Calculated properties

1. YSiGe [I-4m2], 1 + 1 superlattice: HSE12s average volume per atom 20.4 Å³ per atom
2. BaLiAgGa [P21/m], 2 + 2 superlattice: SevenNet-l3i5 (machine-learned potential) average volume per atom 26.8 Å³ per atom
3. BaAg2SbAs [I4mm], 1 + 1 superlattice: GGA-PBEsol average volume per atom 24.5 Å³ per atom
4. CoB [Pnma]: r²SCAN average volume per atom 7.6 Å³ per atom; vs experimental value: volume = 7.86 Å³/atom (diffraction)